DFT results

Task: estimate the r2SCAN+SOC result for Al at the Ir position (Al_Ir) in IrNiCuS4 [Imma] (1 out of 4) (remark: doubtful: it includes the strain energy of another functional's geometry).
Answer: substitutional energy -1.77 eV

Q: What does PBEsol give for MgIrAgIn [F-43m]?
A: The c44 is 77.71 GPa and the VRH Poisson's ratio is 0.387.

Task: estimate the vdW-DF2 result for RhMnSb (110) [F-43m] (film thickness 4.2 Å).
Answer: DOS within ~0.2 eV of E_F 0.752 states/eV per atom, degree of spin polarisation around E_F -38.65 % and largest local magnetic moment (spin contribution) 3.755 μ_B

Q: What does r2SCAN give for As substituting for Se in Cd2SnS2Se [P3m1] (1 in 4)?
A: The unit-cell edge length a is 3.977 Å, the unit-cell edge length c is 9.783 Å, the ⟨d_NN⟩ (dopant site, 6-fold coordination) is 2.828 Å and the change in cell volume per atom is -1.144 %.

Q: What does HSE03 give for the (010) surface of Pb4SnSTe4 [Cm] (4.6 Å film)?
A: The IP is 4.92 eV.

Q: What does PBEsol give for WMnBaO6 (11-20) [P312] (film thickness 7.6 Å)?
A: The largest local magnetic moment (spin contribution) is 2.523 μ_B.

Q: What does r2SCAN give for the (100) facet of manganese titanate (MnTiO3) [Pnma] (film thickness 10.6 Å) (remark: not the ground state)?
A: The electron affinity is 3.38 eV.

Q: What does MACE-MPA-0 (machine-learned potential) give for Sn2Pb2MgS5 [R3m]?
A: The bulk elastic modulus is 55 GPa.

Task: estimate the HISS result for the (100) surface of InCrO3 [Pnma] (8.0 Å film) (remark: not the ground state).
Answer: calculated band gap E_g 3.07 eV

Task: estimate the PBEsol result for InAu2Ni (100) [I4/mmm] (film thickness 4.0 Å).
Answer: WF 4.48 eV

Q: What does PBEsol give for SnMn3 [Fm-3m] (remark: not the ground state)?
A: The cell volume per atom is 13.7 A^3/atom.
In the lab, SnMn3 (P63/mmc) shows a volume of 15.77 Å³/atom (diffraction).

Task: estimate the PBEsol result for ZrPd7As2 [I4/mmm].
Answer: bulk elastic modulus 171 GPa